DFT results

When ZnSe (F-43m) is measured, the volume is 22.55 Å³/atom (diffraction). When ZnSe (space group Cmc21) is calculated with Stillinger-Weber (force field), the cell volume per atom is 22.8 Å³ per atom.
When B2 YCu is calculated with PET-OMat-S (machine-learned potential), the cell volume per atom is 20.9 Å³ per atom.
Measurements on Ag (Fm-3m) find a volume of 16.87 Å³/atom (diffraction). We ran SCC-DFTB (tight binding) on fcc Ag and found that its cell volume per atom is 19.3 Å³ per atom.
As measured, LiBaSb (P63/mmc) has a volume of 31.22 Å³/atom (293 K, diffraction). We ran DFT-LDA on LiBaSb (space group P63/mmc) and found that its cell volume per atom is 29.8 Å³ per atom.
We ran GGA-PBEsol on BeZnSeTe (space group R3m) (+2% uniaxial strain along [0001]) and found that its cell volume per atom is 22.4 Å³ per atom.
We ran GFN1-xTB (tight binding) on ordered Sn0.5Ge0.5 (space group F-43m) ((001) in-plane biaxial strain of +1.5%) and found that its cell volume per atom is 28.6 Å³ per atom.
When ordered AgIn0.5Ga0.5 (space group P4/mmm) is calculated with r²SCAN+rVV10+SOC, the cell volume per atom is 18.4 Å³ per atom.
Measurements on GaP (F-43m) find a volume of 20.24 Å³/atom (diffraction). When zinc-blende GaP is calculated with PET-OMat-S+D3(BJ) (machine-learned potential), the cell volume per atom is 20.2 Å³ per atom.
Experimentally, TiO2 (I41/amd) at ambient pressure has a volume of 11.35 Å³/atom (298 K, diffraction). When anatase TiO2 (pressure: 3 GPa) is calculated with GFN1-xTB (tight binding), the cell volume per atom is 9.9 Å³ per atom.
We ran GFN1-xTB (tight binding) on ordered Ge0.25Si0.75 (space group P3m1) ((0001) in-plane biaxial strain of -3%) and found that its cell volume per atom is 21.6 Å³ per atom.
We ran DFT-LDA on zinc-blende BeTe and found that its cell volume per atom is 21.5 Å³ per atom.
We ran DFT-LDA on TaIr2Al (space group P4/mmm) and found that its cell volume per atom is 14.2 Å³ per atom.